DFT results

InYBa$_2$Se$_5$ in No. 36 / HSE06 / theoretical least direct gap: 2.04 eV / theoretical band gap with spin-orbit coupling: 1.92 eV; vs measured: band gap 2.31 eV (powder, diffuse reflectance)
scheelite-type SrMoO4 in I41/a / HSE06 / theoretical least direct gap: 5.25 eV / theoretical band gap with spin-orbit coupling: 5.24 eV
ZrHf$_2$N$_4$ in No. 122 / HSE06 / theoretical least direct gap: 1.77 eV / theoretical band gap with spin-orbit coupling: 1.69 eV
FeAsTe in P21/c / r2SCAN+rVV10 / theoretical least direct gap: 0.94 eV
orthorhombic BeSiN$_2$ in No. 33 / HSE06 / theoretical least direct gap: 6.68 eV
moganite-type AlPO4 in P2/c / HSE06 / theoretical least direct gap: 7.76 eV
ZnHg$_2$Te$_3$ in No. 9 / HSE06+D3 / theoretical least direct gap: 0.77 eV / theoretical band gap with spin-orbit coupling: 0.48 eV / density: 7.51 g/cm³ / energy above competing phases: 3 meV/atom
Sr2ZnWO6 in I4/m / HSE06 / theoretical least direct gap: 4.81 eV / density: 6.92 g/cm³ / energy above competing phases: 1 meV/atom
HgAg$_2$GeSe$_4$ in No. 31 / HSE06 / theoretical least direct gap: 0.58 eV / theoretical band gap with spin-orbit coupling: 0.53 eV
Cu2MgSiSe3S in Pmn21 / HSE06 / theoretical least direct gap: 2.42 eV
Sr$_2$SeS in No. 166 / HSE06 / theoretical least direct gap: 3.73 eV
ZrLi$_2$F$_6$ in No. 162 / HSE06 / theoretical least direct gap: 9.13 eV
Sr6UO8 in Fm-3m / HSE06 / theoretical least direct gap: 1.35 eV
CdLi$_2$SiSe$_4$ in No. 82 / HSE06 / theoretical least direct gap: 3.56 eV / theoretical band gap with spin-orbit coupling: 3.42 eV
Al$_2$CS in No. 115 / r²SCAN / theoretical least direct gap: 1.76 eV
IrAgS$_2$ in No. 11 / HSE06 / theoretical least direct gap: 2.09 eV
wolframite-type MoMnO$_4$ / HSE06 / theoretical least direct gap: 2.94 eV / density: 5.19 g/cm³ / energy above competing phases: 28 meV/atom; vs measured: MoMnO4 (monoclinic, C2/m): density 4.05 g/cm³ (298 K)
SnCdCu$_2$Te$_2$S$_2$ in No. 42 / r2SCANh / theoretical least direct gap: 0.60 eV / theoretical band gap with spin-orbit coupling: 0.54 eV / density: 5.54 g/cm³ / energy above competing phases: 48 meV/atom
Al$_2$CuAgO$_4$ in No. 187 / HSE06 / theoretical least direct gap: 3.38 eV
InS in No. 58 / r²SCAN / theoretical least direct gap: 2.12 eV; vs measured: smallest direct gap 2.58 eV (orthorhombic, single crystal, 10 K, optical absorption)
In$_4$GeTe$_4$ in No. 82 / HSE06 / theoretical least direct gap: 1.30 eV / theoretical band gap with spin-orbit coupling: 1.03 eV
TaAgCa$_2$O$_6$ in No. 11 / HSE06 / theoretical least direct gap: 1.87 eV / theoretical band gap with spin-orbit coupling: 1.67 eV
In$_2$CuAsTe$_2$ in No. 119 / HSE06 / theoretical least direct gap: 0.61 eV / theoretical band gap with spin-orbit coupling: 0.41 eV
CdMg$_3$S$_4$ in No. 31 / HSE06 / theoretical least direct gap: 3.88 eV / theoretical band gap with spin-orbit coupling: 3.86 eV